- K₃NbO₈ (space group I4̄2m), +2.4% biaxial strain in the (100) plane: DFT-PBEsol average volume per atom 15.4 Å3/atom
- Ag₉AuBiIn (space group Pm): DFT-PBE near-Fermi-level density of states (DOS, window half-width ≈ 0.4 eV) 0.277 states/eV per atom
- MoNbPt₄W₆ (space group Pm), +2% biaxial strain in the (010) plane: LAK calculated band gap Eg 0.00 eV
- Cd₂F₆Zn (space group Immm), at 6 GPa: rev-vdW-DF2 first-shell F bond distance (max.) 2.815 angstrom, volumetric strain -4.812 %
- Ba2ZrHfO6 (space group P4/mmm): DFT-PBE electron effective mass 0.51 m0
- WReSSe3, sheet: DFT-r2SCAN calculated band gap Eg 0.00 eV
- B₂Fe₂MnPd (space group Cmm2), +3% biaxial strain in the (100) plane: DFT-PBEsol (remark: doubtful) strain energy 22.02 meV/atom
- Pb₃Se₂Te (space group C2/c), -0.8% biaxial strain in the (100) plane: DFT-PBE first-shell Te bond distance (max.) 3.258 angstrom, strain perpendicular to the (100) plane 0.843 %
- ordered AgGaSe₀.₅Te₁.₅ (space group Pmm2), at 4.5 GPa: DFT-PBEsol average volume per atom 21.5 Å3/atom
- CdLa₄OS₆ (space group P6₃mc): DFT-r2SCAN elastic constant C33 132.3 GPa, elastic constant C44 28.33 GPa, Poisson's ratio (Voigt–Reuss–Hill average) 0.313, vL (polycrystal) 4.653 km/s, isotropic aggregate VS 2.426 km/s, Debye characteristic temperature from elastic data 285.2 K
- HfN₆Ta₅ (space group P6̄m2): DFT-PBE near-Fermi-level density of states (DOS, window half-width ≈ 0.4 eV) 0.202 states/eV per atom
- ordered Nb₀.₅Ta₀.₅C (space group P4/mmm): DFT-PBEsol volumetric mass density 11.28 g/cm³, average nearest-neighbor distance ⟨dNN⟩ 2.216 angstrom, a-axis lattice constant 3.146 angstrom, lattice constant c 4.431 angstrom, average Nb-site bond length (6 nearest neighbors) 2.222 angstrom
- ordered W₀.₅Mo₀.₅O₃ (space group Fm3̄m): PET-OMat-S (machine-learned potential) average volume per atom 14.1 Å3/atom
- ordered GeS₀.₃₇₅Se₀.₂₅Te₀.₃₇₅ (space group C2/m): TASK calculated minimum vertical band gap 0.476 eV
- ordered Sn₀.₂₅Ge₀.₂₅Si₀.₅O₂ (space group Cmm2), -1% biaxial strain in the (001) plane: DFT-PBEsol hole effective mass mh* harmonically averaged over directions 1.355 m0, strain energy 2.594 meV/atom, average in-plane stress (tensile positive) -4.314 GPa
- InNaO (space group P4/mmm): DFT-PBE (remark: doubtful: it includes the strain energy of another functional's geometry) formation enthalpy -0.88 eV atom⁻¹
- ordered Mg₀.₅Cd₀.₂₅Zn₀.₂₅O (space group P4/mmm): PW91 (remark: doubtful: the gap is so narrow that the bands may be inverted) hole effective mass mh* harmonically averaged over directions 0.668 m0
- hcp Co: DFT-r2SCAN average volume per atom 10.6 Å3/atom; vs experiment: volume 11.07 Å³/atom (diffraction)
- Sr2TiBiO6 (space group P4/mmm): SevenNet-0 (machine-learned potential) elastic constant C44 55.23 GPa
- ordered Sc₀.₆In₀.₄N (space group I4/mmm), -2% biaxial strain in the (001) plane: PBE0 calculated band gap Eg 1.96 eV
- ordered Ge₀.₅Sn₂.₅N₄ (space group I4̄): DFT-PBEsol (remark: doubtful: the gap is so narrow that the bands may be inverted) electron effective mass 0.14 m0
- ceria (CeO2) (space group Fm-3m): DFT (LDA) average volume per atom 12.9 Å3/atom; vs experiment: volume 13.18 Å³/atom (298 K, diffraction)
- FPTa (space group Cmmm): MACE-MPA-0 (machine-learned potential) (remark: doubtful: it relaxed to a cell whose proportions differ from the given one's by over 8%; without LO-TO splitting) highest-frequency Γ mode without LO–TO splitting 455 1/cm
- CdZn2O3 (space group Cm), +1% uniaxial strain along [010]: DFT-PBEsol first-shell Zn bond distance (max.) 2.037 angstrom, mean lateral strain ε_lat -0.380 %
- ordered Ge₁.₅Si₁.₅N₄ (space group P6̄): mBJ (remark: doubtful) hole effective mass mh* harmonically averaged over directions 5.715 m0
- ordered SnCdS₀.₅Se₁.₅ (space group Pm): DFT (LDA) average volume per atom 23.4 Å3/atom
- CoCuFe₂ (space group P2/m), +1.2% biaxial strain in the (001) plane: CHGNet 0.3.0 (machine-learned potential) average volume per atom 11.7 Å3/atom
- benitoite (BaO₉Si₃Ti), +1% biaxial strain in the (10-10) plane: DFT-r2SCAN strain energy 1.741 meV/atom, average in-plane stress (tensile positive) 2.310 GPa
- L12 Pt3Zn (space group Pm-3m): DFT-PBE (remark: doubtful) average Fermi velocity 3.818 10⁵ m/s
- CGe₂Pb (space group P3m1): rev-vdW-DF2 average volume per atom 19.6 Å3/atom
- AsIn: PBEsol+D3 (remark: without LO-TO splitting) highest-frequency Γ mode without LO–TO splitting 221 1/cm; vs experiment: highest zone-centre phonon 221.8 cm⁻¹ (polycrystal, 295 K, micro-Raman)
- CaO₃Ti (space group Pm3̄m), on the lattice of SrTiO3: DFT-PBE compression modulus 145 GPa; vs experiment: CaO3Ti (Pnma): bulk modulus 171 GPa (high-pressure diffraction)